## huebnerite MnWO4, r2SCAN+U relaxed structure
G₀W₀@r²SCAN with spin-orbit coupling results
computed energy band gap: 3.12 eV

## KInS<sub>2</sub> in C2/c, No. 15
LAK results
V/N: 28.6 Å³ per atom
measured: volume 27.91 Å³/atom (diffraction)

## Ag4V2O7 in Pbca
DFT (PBEsol) results
remark: it relaxed far from the starting structure
ΔE<sub>f</sub>: -1.29 eV/atom

## Ba<sub>2</sub>BiInS<sub>5</sub> in Cmc2<sub>1</sub>, No. 36, at the r2SCAN+rVV10 geometry
G₀W₀@r²SCAN results
computed energy band gap: 2.59 eV
measured: optical gap 1.55 eV (powder, 298 K, diffuse reflectance)